{"formula": "NiAs-type MnSb", "xc": "DFT-r2SCAN", "shear modulus [GPa]": 34, "Young's modulus [GPa]": 84}
{"formula": "Ba₂Sr₃Si₇", "sg": "P6̄2m, No. 189", "xc": "DFT-r2SCAN", "shear modulus [GPa]": 33, "Young's modulus [GPa]": 81}
{"formula": "Hf2Mn2Fe2Si5", "sg": "Ibam", "xc": "DFT-r2SCAN", "shear modulus [GPa]": 87, "Young's modulus [GPa]": 216}
{"formula": "CdInBiTe", "sg": "P2/m", "xc": "r2SCAN+rVV10", "shear modulus [GPa]": 11, "Young's modulus [GPa]": 29}
{"formula": "MnPd₅As", "sg": "P4/mmm, No. 123", "xc": "DFT-r2SCAN", "shear modulus [GPa]": 62, "Young's modulus [GPa]": 164}
{"formula": "Fe₆Co₂Rh₃Ga", "sg": "P2/m, No. 10", "xc": "DFT-r2SCAN", "shear modulus [GPa]": 99, "Young's modulus [GPa]": 256}
{"formula": "CuCdO₂", "sg": "Cmme, No. 67", "xc": "r2SCAN+U", "shear modulus [GPa]": 46, "Young's modulus [GPa]": 125}
{"formula": "LuTaRu₄Sn₂", "sg": "P4/mmm, No. 123", "xc": "DFT-r2SCAN", "shear modulus [GPa]": 102, "Young's modulus [GPa]": 262}
{"formula": "Sr₂HfS₄", "sg": "P2₁/c, No. 14", "xc": "r2SCAN+rVV10", "shear modulus [GPa]": 21, "Young's modulus [GPa]": 56}
{"formula": "HfZrSe2", "sg": "Pmma", "xc": "r2SCAN+rVV10", "shear modulus [GPa]": 74, "Young's modulus [GPa]": 185}
{"formula": "Ti₅Si₃", "sg": "I4/mcm, No. 140", "xc": "DFT-r2SCAN", "shear modulus [GPa]": 92.2, "Young's modulus [GPa]": 227, "measured": "Ti5Si3 (P63/mcm): shear modulus 96 GPa (single crystal, Hill average of elastic constants measured by resonance), Young's modulus 268 GPa (nanoindentation)"}
{"formula": "BeGa₂O₄", "sg": "Fd3̄m, No. 227", "xc": "DFT-r2SCAN", "shear modulus [GPa]": 128, "Young's modulus [GPa]": 319}
{"formula": "Mg₃SeS₂", "sg": "Cc, No. 9", "xc": "DFT-r2SCAN", "shear modulus [GPa]": 20, "Young's modulus [GPa]": 54}
{"formula": "Hg2CuTi-type Ti₂MnGa", "xc": "DFT-r2SCAN", "shear modulus [GPa]": 66, "Young's modulus [GPa]": 163}
{"formula": "LiGa₄PbAs₃", "sg": "P4̄3m, No. 215", "xc": "DFT-r2SCAN", "shear modulus [GPa]": 33, "Young's modulus [GPa]": 82}
{"formula": "CrMn₂Co₃B₃", "sg": "Pmma, No. 51", "xc": "DFT-r2SCAN", "shear modulus [GPa]": 159, "Young's modulus [GPa]": 387}